According to GW (G₀W₀@r²SCAN), ordered Mg0.25Cd0.25Zn0.5Se in No. 121 has a calculated band gap of 2.82 eV.
According to r2SCAN, BaPd2BiAs in No. 11 has a calculated band gap of 0.00 eV.
According to HSE06, ordered CaPd2Sb0.5As1.5 in No. 115 has a calculated band gap of 0.00 eV.
At the HSE06 level, Sr4Y2Cu4Fe2O15 in No. 69 shows a calculated band gap of 0.73 eV.
According to r²SCAN+U, MgMn2GaO6 in P1 has a calculated band gap of 0.00 eV.
At the HSE06 level, Mn2Te2Se in No. 166 shows a calculated band gap of 0.00 eV.
According to HSE06, La2PdPt3Sn2 in No. 156 has a calculated band gap of 0.00 eV.
At the HSE06 level, Ba2MoO3F4 in Cc shows a calculated band gap of 4.70 eV.
At the HSE06 level, CsZnGaF6 in No. 74 shows a calculated band gap of 6.50 eV.
At the HSE06 level, TlCaUBr6 in No. 163 shows a calculated band gap of 3.03 eV.
At the r2SCAN level, CaLaMg2In2 in No. 164 shows a calculated band gap of 0.00 eV.
According to r2SCAN, MnAg2Au in No. 119 has a calculated band gap of 0.00 eV.
According to HSE06, In3CrF6 in No. 225 has a calculated band gap of 2.49 eV.
According to r²SCAN+rVV10, (ClF2)(AsF6) in C2/c has a calculated band gap of 4.07 eV.
According to r2SCAN, LaCdSnH in P4/nmm has a calculated band gap of 0.00 eV.
At the r2SCAN level, BaLaNi2 in No. 38 shows a calculated band gap of 0.00 eV.
According to r2SCAN, BaAuZn in No. 71 has a calculated band gap of 0.00 eV.
According to HSE06, Sr3BiV3O12 in No. 12 has a calculated band gap of 4.38 eV.
According to r²SCAN+rVV10, Ag5AuCl12 in No. 2 has a calculated band gap of 0.28 eV.
At the HSE06 level, NaOH·4H2O in No. 19 shows a calculated band gap of 6.52 eV.
According to HSE06, praseodymium orthovanadate in No. 141 (remark: 4f levels left out) has a calculated band gap of 4.53 eV. In experiments on PrVO4 (I41/amd), the band gap is 3.06 eV (optical absorption).
According to HSE06, Li3Sr2YbBiSb2 in Amm2 has a calculated band gap of 1.16 eV.
According to HSE06, FrLiMnS2 in No. 119 has a calculated band gap of 3.46 eV.
At the r2SCAN level, Ti5PtZn2 in No. 139 shows a calculated band gap of 0.00 eV.